## Ge$_2$Si (Imm2, no. 44), at 2 GPa
GW (G0W0@PBEsol) results
computed smallest valence-to-conduction band gap at the same k-point: 1.471 eV

## cubic perovskite KZnF3 (Pm-3m), -2.4% uniaxial strain along [001], other dimensions held
hybrid DFT (HSE06) results
computed smallest valence-to-conduction band gap at the same k-point: 7.576 eV

## K4PbO4 (P-1), at 1.5 GPa
revTPSS results
computed smallest valence-to-conduction band gap at the same k-point: 2.071 eV

## SrLi$_4$Se$_2$F$_2$ (P4/mmm, no. 123)
HSE06+D3(BJ) results
computed smallest valence-to-conduction band gap at the same k-point: 2.461 eV

## cubic AlLaO3 (Pm-3m)
PBE0@PBE results
computed smallest valence-to-conduction band gap at the same k-point: 6.027 eV
observed: AlLaO3 (perovskite, R-3c): band gap = 5.6 eV

## rock-salt AgCl (Fm$\bar{3}$m, no. 225), +0.8% biaxial strain in the (111) plane
DFT (PBE) results
computed smallest valence-to-conduction band gap at the same k-point: 2.855 eV
observed: unstrained AgCl (Fm-3m): smallest direct gap = 5.1 eV (roughly, at an unstated temperature, from the absorption edge)

## AgKO (I4/mmm, no. 139)
HSE06@PBE results
computed smallest valence-to-conduction band gap at the same k-point: 2.966 eV

## SnHfO$_4$ (Pnc2, no. 30)
PBE0@PBE results
computed smallest valence-to-conduction band gap at the same k-point: 5.525 eV

## GaInSTe (Pm, no. 6), +0.8% biaxial strain in the (001) plane
HSE06@PBE results
computed smallest valence-to-conduction band gap at the same k-point: 1.536 eV

## Ga2AlP3 (P3m1)
GW (G0W0@PBE) results
computed smallest valence-to-conduction band gap at the same k-point: 2.613 eV

## Cu3TaTe4 (P-43m)
DFT (PBE) results
computed smallest valence-to-conduction band gap at the same k-point: 1.600 eV

## In$_2$O$_3$ (Pnma, no. 62)
DFT (PBE) results
remark: doubtful: the gap is so narrow that the bands may be crossed or inverted
computed smallest valence-to-conduction band gap at the same k-point: 0.141 eV
observed: In2O3 (cubic, Ia-3): band gap = 2.8 eV (direct)

## ZnSnSSe, nanosheet
SCAN results
computed smallest valence-to-conduction band gap at the same k-point: 0.911 eV

## TiZrPb$_2$O$_6$ (P4/mmm, no. 123)
mBJ results
computed smallest valence-to-conduction band gap at the same k-point: 2.408 eV

## Ti$_2$SrBaO$_6$ (Fm$\bar{3}$m, no. 225)
B3LYP results
computed smallest valence-to-conduction band gap at the same k-point: 3.634 eV
observed: Ti2SrBaO6 (alloy, Pm-3m): smallest direct gap = 3.96 eV (film, optical transmittance)

## wurtzite AlN (P6$_3$mc, no. 186), +0.8% uniaxial strain along [0001]
hybrid DFT (HSE06) results
computed smallest valence-to-conduction band gap at the same k-point: 5.358 eV
observed: unstrained AlN (wurtzite, P63mc): band gap = 6.2 eV (298 K)

## PbSrO$_2$ (R$\bar{3}$m, no. 166), at 4 GPa
HSE06@PBE results
computed smallest valence-to-conduction band gap at the same k-point: 2.685 eV

## TiS$_2$, nanosheet, on the lattice of SnS2
hybrid DFT (HSE06) results
computed smallest valence-to-conduction band gap at the same k-point: 1.501 eV

## Ta$_2$O$_4$S (C2/m, no. 12)
r2SCANh results
computed smallest valence-to-conduction band gap at the same k-point: 0.671 eV

## 6H-SiC, started as P63mc (form 2)
GW (G0W0@PBE) results
computed smallest valence-to-conduction band gap at the same k-point: 4.086 eV
observed: SiC (3C, F-43m): smallest direct gap = 5.8 eV (X5v-X1c critical point transition, assigned with band calculation, reflectivity)

## ZnO (P4$_2$/mnm, no. 136)
DFT (PBEsol) results
computed smallest valence-to-conduction band gap at the same k-point: 0.685 eV
observed: ZnO (wurtzite, P63mc): band gap = 3.37 eV (bulk)

## Bi$_3$As$_3$Te$_4$Se$_2$ (P3m1, no. 156)
hybrid DFT (HSE06) results
remark: doubtful: the step to a band edge, which was taken from another method's bands, may not hold here
computed smallest valence-to-conduction band gap at the same k-point: 0.303 eV

## In$_4$P$_2$AsSb (P$\bar{4}$m2, no. 115), -0.75% biaxial strain in the (001) plane
hybrid DFT (HSE06) results
computed smallest valence-to-conduction band gap at the same k-point: 0.420 eV

## polar orthorhombic HfO$_2$ (Pca2$_1$, no. 29)
HSE06@PBE results
computed smallest valence-to-conduction band gap at the same k-point: 6.584 eV
observed: HfO2 (phase not stated): smallest direct gap = 5.9 eV